Computed values

When Sc2MgGe2 [#127] is calculated with r2SCAN+D3(BJ)-ATM, the average volume per atom is 19.0 A^3/atom.

When LaAuAl2 [C2/m] is calculated with DFT-r2SCAN, the average volume per atom is 22.6 A^3/atom.

We ran r2SCAN+D3(BJ) on CuSr2 [#139] and found that its average volume per atom is 34.1 A^3/atom.

When Ti2Sm2O5S2 [#139] is calculated with DFT-r2SCAN, the average volume per atom is 15.3 A^3/atom. Measurements on Ti2Sm2O5S2 (I4/mmm) find a volume of 15.22 Å³/atom (diffraction).

When Al3Ga2InSb2P4 [#1] is calculated with PET-OMAD-S+D3(BJ) (machine-learned potential), the average volume per atom is 22.9 A^3/atom.

We ran SevenNet-l3i5 (machine-learned potential) on Al2MoNb [#99] and found that its average volume per atom is 16.1 A^3/atom.

We ran PET-OMat-S (machine-learned potential) on Co [#166] and found that its average volume per atom is 11.2 A^3/atom. Measurements on Co (Fm-3m) find a volume of 11.13 Å³/atom (291 K, diffraction).

We ran DFT-PBEsol on Fe3CoPt2Ni6 [Pm] and found that its average volume per atom is 11.5 A^3/atom.

We ran r2SCAN+SOC on AlMo [#129] and found that its average volume per atom is 15.2 A^3/atom.

We ran r2SCAN+D3(BJ) on AlCu11 [#189] and found that its average volume per atom is 11.4 A^3/atom.

When Co2FeScC [#123] is calculated with DFT-r2SCAN, the average volume per atom is 11.1 A^3/atom.

When NbTiBa2O6 [#123] is calculated with MACE-MPA-0 (machine-learned potential), the average volume per atom is 13.8 A^3/atom.

When InCu4La [#65] is calculated with SevenNet-0 (machine-learned potential), the average volume per atom is 17.8 A^3/atom.

We ran SevenNet-0+D3(BJ) (machine-learned potential) on H2MgHgO2F2 [#6] and found that its average volume per atom is 10.7 A^3/atom.

We ran DFT-r2SCAN on VTa2C2 [#166] and found that its average volume per atom is 11.9 A^3/atom.

We ran DFT-r2SCAN on PdCuCo6 [#25] and found that its average volume per atom is 11.4 A^3/atom.